| crystal | symmetry | case | method | remark | result | experimental value |
|---|---|---|---|---|---|---|
| PdCo₂RuSi₈ | Pmmm | at 16 GPa | PBE | - | average DOS within approximately ±0.4 eV of the Fermi level 0.295 states/eV per atom | - |
| orthorhombic PbCsBr₃ | - | - | PBEsol | - | unit cell dimension a 9.689 angstrom; b 4.548 angstrom; length of lattice vector c 16.67 angstrom; volumetric mass density 5.243 g/cm^3; mean nearest-neighbor separation 3.087 angstrom; minimum distance from Pb to any other atom 2.859 angstrom | a = 5.874 Å (perovskite, on the paper's own axes), density = 4.87 g/cm³ (orthorhombic, 300 K) |
| Nb₂CN | Imma | - | SevenNet-0 (machine-learned potential) | - | energy difference ΔE with respect to the P4/mmm ordered configuration -4.411 meV atom⁻¹ | - |
| CdS | P6₃mc | at 12 GPa | HSEsol | - | computed energy band gap 2.44 eV | CdS (zincblende, F-43m) at ambient pressure: band gap = 2.53 eV (300 K, direct) |
| Sn₃CdO₄ | - | 2D sheet | PW91 | doubtful | direction-averaged hole mass mh (harmonic mean) 3.957 m₀ | - |
| GeSb2S4 | I-4m2 | - | PET-MAD-S 1.6 (machine-learned potential) | - | average volume per atom 23.2 Å^3/atom | - |
| Ba2Mn3As4 | I222 | - | PBE | - | heat of formation -0.62 eV atom⁻¹ | - |
| wurtzite InSb | P63mc | at 0.5 GPa | MACE-MPA-0 (machine-learned potential) | without LO-TO splitting | highest phonon wavenumber at q = 0 (without LO–TO splitting) 176 cm^-1 | InSb (F-43m) at ambient pressure: highest zone-centre phonon = 179.5 cm⁻¹ (300 K, THz-TDS and far-FTIR reflectivity) |
| Sr2RuSnO6 | C2/m | - | r²SCAN | doubtful: it includes the strain energy of another functional's geometry | heat of formation -2.25 eV atom⁻¹ | - |
| RbI | P63/mmc | at 1 GPa | PET-MAD-S 1.6 (machine-learned potential) | - | elastic stiffness constant C44 12.53 GPa | - |
| Si₅C₃Ge₂ | I-4m2 | at 3 GPa | LDA | - | average volume per atom 13.4 Å^3/atom | - |
| ordered In₀.₅Al₀.₅N | P-4m2 | - | PET-MAD-S 1.6 (machine-learned potential) | - | bulk modulus B 174 GPa | - |
| paraelectric NbLiO₃ | - | +3% (0001) biaxial strain | LDA | - | lattice strain Δd/d0 of the (0001) planes -2.171 % | - |
| CeO₂ | I4₁/amd | - | PBE | - | computed energy band gap 1.82 eV | CeO2 (Fm-3m): band gap = 3.2 eV (bulk) |
| ordered Hf₀.₅Ti₀.₅Te₂ | - | 2D sheet | PBEsol | - | work function 4.82 eV | - |
| Zn₂MgO₃ | P3m1 | +3% (0001) biaxial strain | vdW-DF-C09 | - | me* 0.20 m₀ | - |
| WGeSi | I4mm | -1% (001) biaxial strain | PET-OMat-S (machine-learned potential) | - | average volume per atom 14.3 Å^3/atom | - |
| Cr₂CN | R-3m | ferromagnetically ordered | PBE | - | average DOS within approximately ±0.4 eV of the Fermi level 0.806 states/eV per atom; spin polarization near the Fermi level 43.55 %; highest spin magnetic moment among all atomic sites 1.809 Bohr magnetons | - |
| Ni₂Pt₃Fe | P2/m | - | PET-OMat-S (machine-learned potential) | - | min. optical phonon freq. at Γ (imag. as negative) 72.56 cm^-1 | - |
| ordered In₀.₅Ga₀.₅O | P6₃/mmc | - | MACE-MPA-0 (machine-learned potential) | - | average volume per atom 13.4 Å^3/atom | - |
| Cr₂WTaP₄ | Amm2 | - | PET-OMat-S (machine-learned potential) | - | min. optical phonon freq. at Γ (imag. as negative) 125.9 cm^-1 | - |
| Ge₂C₃ | R3m | at 8 GPa | r2SCAN+rVV10 | - | computed energy band gap 0.00 eV | - |
| monoclinic InSe | - | - | GW (G0W0 from PBE) | - | computed energy band gap 1.57 eV | InSe (phase not stated): band gap = 1.32 eV (0 K) |
| SnSi3C2Ge2 | Cmm2 | - | GFN1-xTB (tight binding) | - | min. optical phonon freq. at Γ (imag. as negative) 26.22 cm^-1 | - |